Calculated properties

PBEsol predicts that the manganese copper arsenide Mn3CuAs2 (space group P4mm, #99) (+1.2% uniaxial strain along [110]) has a V/N of 13 A^3/atom.
PBEsol predicts that the copper indium aluminum oxide Cu2InAlO4 (space group P-3m1, #164) has a V/N of 12 A^3/atom.
PBE predicts that the manganese nickel zinc telluride MnNiZn2Te4 (space group Pmm2, #25) (+1% biaxial strain in the (001) plane) (remark: doubtful) has a V/N of 28 A^3/atom.
PBEsol gives AsGaInP (space group P3m1, #156) (-2.4% biaxial strain in the (0001) plane) a V/N of 23 A^3/atom.
PBEsol predicts that HfZrCN (space group R3m) (-2.4% biaxial strain in the (10-10) plane) has a V/N of 12 A^3/atom.
rSCAN predicts that α-Ta5Si3 (space group I4/mcm) (+2.4% biaxial strain in the (001) plane) has a V/N of 16 A^3/atom. Experimentally, unstrained Ta5Si3 (I4/mcm) has a volume of 15.76 Å³/atom (diffraction).
PBE gives GeHfSe8Zr2 (space group P-42m, #111) a V/N of 23 A^3/atom.
r2SCAN gives MnP-type iridium monosilicide (space group Pnma, #62) (at 5 GPa) a V/N of 14 A^3/atom. Experiment gives IrSi (Pnma) at ambient pressure a volume of 13.99 Å³/atom (diffraction).
MACE-MPA-0+D3(BJ) (machine-learned potential) gives B5GaN4P2 (space group Amm2, #38) (at 1.5 GPa) (remark: doubtful: it relaxed to a cell whose proportions differ from the given one's by over 8%) a V/N of 11 A^3/atom.
SevenNet-l3i5 (machine-learned potential) predicts that CaO2RuTe (space group P4/mmm, #123) has a V/N of 18 A^3/atom.
PET-OMat-S (machine-learned potential) gives RuCoNi (space group P3m1) (+3% biaxial strain in the (0001) plane) a V/N of 13 A^3/atom.
SevenNet-0 (machine-learned potential) predicts that CrFe3Ge8 (space group C222) (remark: doubtful: it relaxed to a cell whose proportions differ from the given one's by over 8%) has a V/N of 15 A^3/atom.